Simulation summary

r2SCAN+D4 predicts that Hf2S (P6_3/mmc) has a formation energy of -1.1 eV per atom. r2SCAN+rVV10 gives MgSbS2Br (C2/m) a magnetic moment of 0.0 μB per atom. HSEsol predicts that chalcopyrite-type LiPN2 has a calculated least direct gap of 5.95 eV, a density of 3.00 g/cm³ and an energy above competing phases of -214 meV/atom. r2SCAN+U predicts that Ca3CoMnO6 (C2/c) has a density of 4.32 g/cm³ and an energy above competing phases of -31 meV/atom. r2SCAN+rVV10 gives Na2CuP (P6_3/mmc) a volume of 18 Å³ per atom. In experiments on Na2CuP (Cmcm), the volume is 20.05 Å³/atom (diffraction). r2SCAN+U predicts that NaCaCrF6 (P6_322) (remark: the magnetic order is undecided) has a magnetic moment of 0.3 μB per atom. r2SCAN+rVV10 predicts that Tl3TmTe6 (C2/m) has a formation energy of -0.6 eV per atom. r2SCAN+rVV10 predicts that LiAl2BrCl6 (Cc) has a bulk modulus of 8 GPa. PBEsol, on the structure from r2SCAN+rVV10, of the electrons alone predicts that Tl3WO3F3 (P2_1) has a refractive index in PBEsol of 2.088 and a birefringence in PBEsol of 0.158. r2SCAN+rVV10 gives UOS (P4/nmm) a formation energy of -2.8 eV per atom. r2SCAN meta-GGA predicts that GdRhC6 (P-3m1) (remark: the magnetic order is undecided) has a magnetic moment of 0.9 μB per atom. r2SCAN meta-GGA gives NaAgF2 (Fd-3m) a density of 5.20 g/cm³, an energy above competing phases of 16 meV/atom and a cohesive energy of 3.47 eV/atom. r2SCAN+U predicts that GaVMoF6 (R3m) has a volume of 16 Å³ per atom. r2SCAN meta-GGA predicts that CaPb2TeO6 (C2/c) has a volume of 14 Å³ per atom. r2SCAN+U predicts that Na2NiMn4Cl13 (P-1) has a calculated band gap of 0.4 eV. r2SCANh gives LiCo3FeS5 (P1) a calculated least direct gap of 1.78 eV and a density of 3.48 g/cm³. r2SCAN+U, with Eu³⁺ and U = 5 eV predicts that EuAl(BO3)2 (R-3) (U: 5, valence: 3) has a position of the highest filled 4f level by r2SCAN+U of -3.9 eV and a position of the lowest empty 4f level by r2SCAN+U of 1.9 eV. r2SCAN meta-GGA predicts that Ca2FeOsO6 (P21/m) has a calculated band gap of 0.9 eV. Experiment gives Ca2FeOsO6 (P21/c) a band gap of 1.2 eV. r2SCAN+D4 gives (SCl3)(PCl6) (P3) a calculated band gap of 2.4 eV. r2SCAN meta-GGA predicts that Li3Eu3Pb2Bi (P-6m2) has a volume of 27 Å³ per atom. r2SCAN+rVV10 gives NbC10F5 (Cmmm) a volume of 15 Å³ per atom. r2SCAN meta-GGA gives La3RhAu5 (Amm2) a volume of 24 Å³ per atom. DFT (PBE) predicts that NaIO4 (P3_121) has a formation energy of -0.6 eV per atom. Experiment gives NaIO4 (I41/a) a formation enthalpy of -429.3 kJ/mol, or -0.7416 eV/atom (298.15 K). HSE06 hybrid DFT gives CsCuZn2Se3 (Ama2) a volume of 25 Å³ per atom. r2SCAN meta-GGA gives Li5AuAs2 (P63/mmc) a magnetic moment of 0.0 μB per atom. r2SCAN meta-GGA predicts that GdPt3P (P4/nmm) has a calculated band gap of 0.0 eV. HSE06 hybrid DFT gives LaSb3F12 (R3m) a calculated band gap of 5.9 eV. r2SCAN+rVV10 gives Ba2InO3Cl (P4/nmm) a magnetic moment of 0.0 μB per atom. DFT (PBE) predicts that Eu4Ti3O10 (I4/mmm) has a largest atomic moment of 6.66 μB, a magnetisation of 1.50 T, a size of the spin polarisation at Fermi level of 77 % and a lead of parallel spins over the best other order of 1 meV per magnetic atom. HSE06 hybrid DFT predicts that FeScF6 (Fm-3m) has a formation energy of -3.4 eV per atom. r2SCAN meta-GGA gives K4ZnFe2GeS8 (P2) a density of 2.65 g/cm³, an energy above competing phases of 28 meV/atom and a cohesive energy of 3.64 eV/atom. HSE06 hybrid DFT gives Tl2C2O4 (P2_1/c) a calculated band gap of 3.8 eV.